Volume, by material and method

PbZnF6 (R-3): calculated: LDA 12.51 Å³/atom; HSE 15.12 Å³/atom; MACE-MPA-0 (machine-learned potential) 15.49 Å³/atom; r²SCAN 13.82 Å³/atom; GGA-PBEsol 14.3 Å³/atom | experiment: 13.86 Å³/atom (diffraction)
C28H34 (P-1): calculated: r²SCAN+rVV10 8.41 Å³/atom | experiment: 8.90 Å³/atom (120 K, diffraction)
ottemannite Sn2S3: calculated: GGA-PBEsol 22.88 Å³/atom; LDA 22.11 Å³/atom; HSE 25.28 Å³/atom; GGA-PBE 25.52 Å³/atom; r²SCAN 24.86 Å³/atom | experiment: 23.34 Å³/atom (diffraction); 23.28 Å³/atom (diffraction)
C15 ScIr2 (Fd-3m): calculated: GGA-PBE 16.9 Å³/atom; BEEF-vdW 17.02 Å³/atom; GGA-PBEsol 16.37 Å³/atom; HSE 16.47 Å³/atom; PBE0 16.48 Å³/atom | experiment: 16.53 Å³/atom (diffraction)
BaEr2CuO5 (Pnma): calculated: GGA-PBEsol 13.07 Å³/atom; PBE0 13.32 Å³/atom; LDA 12.63 Å³/atom; r²SCAN 13.31 Å³/atom; HSE 13.32 Å³/atom | experiment: 13.40 Å³/atom (diffraction)
RbBiF6 (R-3): calculated: PBE0 18.39 Å³/atom; HSE 18.38 Å³/atom; LDA 15.02 Å³/atom; GGA-PBEsol 17.46 Å³/atom; r²SCAN 16.73 Å³/atom | experiment: 16.93 Å³/atom (diffraction)
C9H8N2O2S (P21): calculated: r²SCAN+rVV10 10.03 Å³/atom | experiment: 10.69 Å³/atom (160 K, diffraction)
wolframite-type MgWO4 (P2/c): calculated: HSE 10.93 Å³/atom; PBEsol, at 300 K with vibrations, on the crystal relaxed again in that 11.07 Å³/atom; GGA-PBEsol 10.95 Å³/atom; BEEF-vdW 11.4 Å³/atom; r²SCAN 10.93 Å³/atom | experiment: 10.98 Å³/atom (diffraction); 11.00 Å³/atom (diffraction)